First-principles data

Sc2O3 (scandium(III) oxide) [R3m]
functional: GW (G0W0@PBE)
computed smallest direct gap: 5.505 eV
lab value: Sc2O3 (Ia-3): band gap 5.7 eV

AlH2F [P4/mmm]
functional: HSE03
computed smallest direct gap: 5.003 eV

WMo3S8 [Pmm2], +2% biaxial strain in the (010) plane
functional: HSE06@PBE
computed smallest direct gap: 1.935 eV

ZnMg3S4 [Pm-3m]
functional: PBEsol+D3(BJ)
remark: doubtful: the gap is so narrow that the bands may be crossed or inverted
computed smallest direct gap: 0.351 eV

SnTiCa2O6 [P4/mmm], pressure: 3 GPa
functional: PBE
computed smallest direct gap: 2.487 eV

CsSbI4 [Cmmm]
functional: LDA
computed smallest direct gap: 1.333 eV

TiAl2CaO6 [P4/mmm]
functional: PBEsol
computed smallest direct gap: 0.890 eV

Zn5SSe3Te [Imm2]
functional: PW91
computed smallest direct gap: 1.098 eV

HfTiO4 [P4/nbm], started as Pban
functional: GW (G0W0@PBE)
computed smallest direct gap: 4.839 eV

PtNa2Cl6 [Fm-3m]
functional: HSE06@PBE
computed smallest direct gap: 2.995 eV

SnAl2BaO6 [I-42m]
functional: HSE06@PBE
computed smallest direct gap: 2.353 eV

cubic perovskite lead titanium oxide
functional: PBEsol
computed smallest direct gap: 1.558 eV

6H-carborundum [P63mc], ε_biax = +1.5% in the (0001) plane
functional: PBE
computed smallest direct gap: 3.126 eV
lab value: unstrained SiC (3C, F-43m): smallest direct gap 6.0 eV (298 K)

Zn5SSe2Te2 [Imm2]
functional: PBE0
computed smallest direct gap: 2.637 eV

β-trisilicon tetranitride, ε_biax = +3.6% in the (0001) plane
functional: GFN1-xTB (tight binding)
computed smallest direct gap: 4.371 eV
lab value: unstrained Si3N4 (Fd-3m): band gap 4.85 eV (powder, soft X-ray emission and absorption)

AlIn2Sc3N6 [P3m1]
functional: GW (G0W0@PBE)
computed smallest direct gap: 2.324 eV

HfGe [F-43m]
functional: HSE06
remark: doubtful: the step to a band edge, which was taken from another method's bands, may not hold here
computed smallest direct gap: 0.720 eV

BaSrF2Cl2 [Imma], +1.5% uniaxial strain along [001], other dimensions held
functional: HSE06@PBE
computed smallest direct gap: 7.103 eV

cubic CsPbBr3 [Pm-3m]
functional: r2SCAN
computed smallest direct gap: 2.038 eV

AlScGaInO6 [Cm], ε_biax = -1.2% in the (001) plane
functional: PBEsol
computed smallest direct gap: 3.057 eV

2H-tungsten(IV) selenide, under uniaxial strain of -2.4% in the [0001] direction
functional: PBE+D3(BJ)
computed smallest direct gap: 1.504 eV
lab value: unstrained WSe2 (P63/mmc): smallest direct gap 1.62 eV (300 K, piezoreflectance)

Nb3O7F [Cmmm]
functional: HSE06@PBE
computed smallest direct gap: 4.165 eV

Al2InSb3 [P3m1], under uniaxial strain of +0.5% in the [1-100] direction
functional: GW (G0W0@PBE)
computed smallest direct gap: 0.926 eV

WHfO5 [Pm], sheared by +1.2% between the [010] and [001] axes
functional: mBJ
computed smallest direct gap: 2.305 eV

Mg2PI [R3m], with the lattice vectors of Mg2AsI
functional: HSE06@PBE
computed smallest direct gap: 1.845 eV

MoWS4, sheet
functional: rev-vdW-DF2
computed smallest direct gap: 1.767 eV

TiSnPb2O6 [Amm2], ε_biax = +1% in the (001) plane
functional: r²SCAN+rVV10
computed smallest direct gap: 2.686 eV

scrutinyite-type tin(IV) oxide, under uniaxial strain of -2.25% in the [100] direction
functional: r2SCAN
computed smallest direct gap: 2.147 eV
lab value: SnO2 (Pbcn): band gap 3.74 eV (film, optical transmission)

TiSi3C4 [P-4m2], uniaxial ε_[001] = +2.4%, ε_⊥ = 0
functional: GFN1-xTB (tight binding)
computed smallest direct gap: 0.881 eV

SnZrBa2O6 [P4/mmm], under uniaxial strain of -1% in the [001] direction
functional: HSE06@PBE
computed smallest direct gap: 4.407 eV
lab value: unstrained BaZr0.5Sn0.5O3 (alloy, Pm-3m): band gap 4.2 eV (UV-vis diffuse reflectance at room temperature)

YTaO4 (yttrium orthotantalate) [P-4m2]
functional: GW (G0W0@PBE)
computed smallest direct gap: 4.121 eV
lab value: YTaO4 (C2/c): band gap 5.0 eV (transmittance)

MoWS3Se [P3m1], -4.5% equibiaxial strain in (0001), other strain components zero
functional: HSE06@PBE
computed smallest direct gap: 2.103 eV